Computed values

Q: What does GGA-PBE give for Nb2CAl in R-3m?
A: The average DOS within approximately ±0.4 eV of the Fermi level is 0.553 states/eV per atom.

Q: What does CHGNet 0.3.0+D3(BJ) (machine-learned potential) give for the (10-10) surface of HgS in P63mc (3.6 Å film)?
A: The surface energy per unit area is 0.26 J/m2.

Q: What does HSE06 give for wurtzite MgTe(11-20) surface (16.0 Å thick film)?
A: The calculated band gap is 3.41 eV.
Experiment gives bulk MgTe (β, wurtzite, P63mc) a band gap of 3.49 eV (direct).

Task: estimate the GGA-PBE result for an arsenic atom occupying a selenium lattice site (next to 3 Hf) in HfTiSe2Te2 in P3m1 (x_As = 12.5%).
Answer: average DOS within approximately ±0.4 eV of the Fermi level 0.351 states/eV per atom

Q: What does LAK give for K2PtS2(010) surface in Immm (13.7 Å thick film) (remark: doubtful: it includes the strain energy of another functional's geometry)?
A: The surface energy per unit area is 0.65 J/m2.

Q: What does PBE+D3(BJ) give for a sheet of PdTiMoSe6 in Cm (2 layers)?
A: The avg. NN distance r_NN is 2.512 Å, the separation of the outermost nuclei along the surface normal is 9.912 Å and the average interlayer spacing is 6.014 Å.

Task: estimate the r²SCAN result for wurtzite InN(10-10) surface in P63mc (9.2 Å thick film).
Answer: ionization potential (IP) 5.26 eV

Q: What does PBE+D3(BJ) give for a neutral vacancy on the tellurium sublattice (next to 3 Mo) in MoVS2Te2 in P3m1 (24-atom cell, μ_i = μ_i(pure element))?
A: The E_f is 2.38 eV.

Task: estimate the vdW-DF result for a 2D sheet of GaS in R-3m (3L).
Answer: E_vac − E_CBM 3.54 eV

Q: What does LAK give for AlIn3Ga2As6 in P1?
A: The electron effective mass m* is 0.07 m_e.

Q: What does GGA-PBEsol give for α-MoSi2 in I4/mmm?
A: The mean atomic volume is 13.3 Å^3/atom.
In experiments on MoSi2 (I4/mmm), the volume is 13.42 Å³/atom (diffraction).

Q: What does GGA-PBEsol give for a boron atom occupying a carbon lattice site in Na2PdC2 in P-3m1 (ε_biaxial = -1.2%, strain plane (0001) in the ordered-cell basis, B doping level 16.7%) (remark: doubtful)?
A: The M_tot per cell is 0.242 μB and the largest single-site spin moment (m_max) is 0.043 μB.